When Ga2AlBAs4 (R3m) is calculated with GGA-PBEsol, the volume per atom is 20.5 Å3/atom.

We ran GGA-PBE on galena (lead sulfide) (Fm-3m) (under 6 GPa) and found that its volume per atom is 24.6 Å3/atom. Experiment gives PbS (Fm-3m) at ambient pressure a volume of 26.15 Å³/atom (diffraction).

We ran PET-OMAD-S (machine-learned potential) on LiCl (F-43m) (remark: doubtful: it includes the strain energy of another functional's geometry) and found that its ΔE relative to I4/mmm is -38.59 meV/atom.

We ran GGA-PBE on Mn2ZrSnO6 (R3) and found that its magnetic moment per atom is 0.00 μB/atom.

When a 2D sheet of Ta2SiTe2 is calculated with MS2, the DOS within ~0.2 eV of EF is 0.274 states/eV per atom.

When Al2V3Mo3 (Pmm2) is calculated with PET-OMat-S (machine-learned potential) (remark: without LO-TO splitting), the highest Γ-point phonon frequency is 356 cm^-1.

We ran GGA-PBE on CuZn4 (C2/m) and found that its shortest Cu–X distance (X in the first shell) is 2.576 Å and its longest Cu bond length in the first coordination shell is 2.738 Å.

When alpha-gallium fluoride (in the unit cell of AlF3) is calculated with HSE, the calculated bandgap energy is 7.80 eV. Experimentally, unstrained GaF3 (rhombohedral, R-3c) has a band gap of 9.6 eV.

We ran GGA-PBE on wurtzite AlN (P63mc) (+3.6% uniaxial strain along [11-20]) (remark: without LO-TO splitting) and found that its highest Γ-point phonon frequency is 698 cm^-1. In the lab, AlN (F-43m) shows a highest zone-centre phonon of 646 cm⁻¹ (film, infrared spectroscopic ellipsometry).

When TaNb3P4 (Pmm2) is calculated with MACE-MPA-0+D3(BJ) (machine-learned potential), the bulk modulus B0 is 264 GPa.

We ran PET-OMat-S (machine-learned potential) on CuIrAl (Pmmm) and found that its volume per atom is 16.5 Å3/atom.

We ran SevenNet-l3i5 (machine-learned potential) on Ti3NbN4 (Pm-3m) and found that its ΔEf is -1.56 eV/atom.

When Ni2GaBi (Pmc2_1) (under uniaxial strain of +1.2% in the [001] direction) is calculated with GGA-PBEsol, the DOS within ~0.2 eV of EF is 0.352 states/eV per atom, the elastic strain energy is 0.302 meV/atom and the σ (uniaxial, tension positive) is 0.457 GPa.

We ran GFN1-xTB (tight binding) on CuAu-ordered InGaP2 (P-4m2) and found that its G_Hill is 32.27 GPa, its E_Hill is 84.27 GPa, its single-crystal elastic constant C11 is 120.8 GPa, its single-crystal elastic constant C12 is 38.39 GPa, its single-crystal elastic constant C13 is 57.20 GPa and its single-crystal elastic constant C33 is 102.8 GPa.

We ran DFT-LDA on ReSSe (P-1) (-1% biaxial strain parallel to (001)) and found that its reciprocal of the direction-averaged inverse hole effective mass is 0.902 m_0.

When Sc5AlN6 (C2/m) (under uniaxial strain of +1.5% in the [100] direction) is calculated with PET-OMAD-S+D3(BJ) (machine-learned potential), the elastic strain energy is 2.899 meV/atom and the σ (uniaxial, tension positive) is 5.956 GPa.

When Ni4Au3Ag2Sn3 (P-3m1) is calculated with GGA-PBEsol, the ΔEf is -0.07 eV/atom.

When Au3Sn (P-6m2) is calculated with r²SCAN (remark: doubtful: it includes the strain energy of another functional's geometry), the ΔEf is 0.15 eV/atom.

When Fe4CoPtNi2 (P4/mmm) is calculated with MACE-MPA-0 (machine-learned potential), the G_Hill is 78.12 GPa, the E_Hill is 205.0 GPa, the single-crystal elastic constant C11 is 221.9 GPa, the single-crystal elastic constant C12 is 139.2 GPa, the single-crystal elastic constant C13 is 160.9 GPa and the single-crystal elastic constant C33 is 302.2 GPa.

We ran GGA-PBEsol on ordered Hf0.75Zr0.25O2 (Pmm2) (-1.5% biaxial strain parallel to (010)) and found that its average in-plane normal stress (+ tensile, − compressive) is -4.890 GPa.

We ran DFT-LDA on PdPtNi2O4 (C2/m) (+1.2% biaxial strain parallel to (100)) and found that its volume per atom is 10.3 Å3/atom.

When a 2D sheet of carbon (ε_biax = +0.8% in plane) is calculated with r²SCAN, the wavenumber of the lowest-lying optical phonon at the Brillouin zone centre (negative if imaginary) is 887.1 cm^-1.

When CrSb (P63/mmc) (at 10 GPa) is calculated with SevenNet-0 (machine-learned potential), the volume per atom is 18.6 Å3/atom. When CrSb (P63/mmc) at ambient pressure is measured, the volume is 19.88 Å³/atom (diffraction).

When CuSrH3 (Pm-3m) is calculated with GGA-PBEsol, the theoretical density is 5.010 g/cm^3, the mean nearest-neighbour (NN) spacing is 2.009 Å, the a-axis lattice constant is 3.711 Å and the average of the 12 shortest interatomic distances from the Sr site is 2.624 Å.